Calculated properties

Within r²SCAN+rVV10, Au2ReCl6 (P21/c) is found to have a volume of 24.9 Å³ per atom.
Cs3AsCl6 (R-3c, No. 167) was studied in r²SCAN+rVV10, where its formation energy equals -1.78 eV per atom.
Within PBE, triuranium disilicide (Pbam, No. 55) is found to have a formation energy of -0.21 eV per atom. In experiments on U3Si2 (tetragonal U3Si2, P4/mbm), the formation enthalpy is -170.7 kJ/mol (tabulated experimental value).
Within r²SCAN, ordered Ge0.5Si0.5P (R3m, No. 160) is found to have a density of 3.05 g/cm³ and an energy above competing phases of 29 meV/atom.
Within r²SCAN, EuAl2Sb2O7 (R32, No. 155) is found to have a magnetic moment of 0.58 μB per atom.
Within r²SCAN, Cs4Mg3F10 (I4/mmm) is found to have a theoretical band gap of 7.53 eV.
Within r²SCAN, YCr2Si2C (P4/mmm, No. 123) (spin-unpolarized) is found to have a density of 5.36 g/cm³, a cohesive energy of 5.07 eV/atom and a states at Fermi level of 0.66 per eV per atom.
AlB4O6N (P6_3mc, No. 186) was studied in r²SCAN, where its formation energy equals -2.57 eV per atom.
Within r²SCAN, RbScTi2O6 (Cmcm, No. 63) is found to have a magnetic moment of 0.00 μB per atom.
Within r²SCAN, Co2NiSi (F-43m, No. 216) is found to have a largest atomic moment of 1.67 μB, a magnetisation of 0.97 T and a size of the spin polarisation at Fermi level of 26 %.
Within r²SCAN, Cs6AuO2I (P-6m2, No. 187) is found to have a magnetic moment of 0.00 μB per atom.
Within r²SCAN, AgMgPtO4 (Imma, No. 74) is found to have a density of 7.56 g/cm³, an energy above competing phases of 131 meV/atom and a cohesive energy of 4.16 eV/atom.
Within PBEsol+DMFT at 600 K with a fixed double counting, FePd2Se2 (Ibam) (double counting: fixed, kelvin: 600) is found to have a magnetic ions' share of the states at the poorer edge of the gap by DMFT, taken as 0 if there is no gap or a wide band sets it of 0.0 %.
SnS2O7 (P2_1, No. 4) was studied in PBE, where its volume equals 18.3 Å³ per atom.
Within r²SCAN, YPt2Sn2 (P2_1/m, No. 11) is found to have a density of 10.88 g/cm³, an energy above competing phases of 113 meV/atom, a cohesive energy of 5.24 eV/atom and a states at Fermi level of 0.43 per eV per atom.
Within PBE, NaPd3O4 (Pm-3n, No. 223) is found to have a theoretical band gap of 0.00 eV.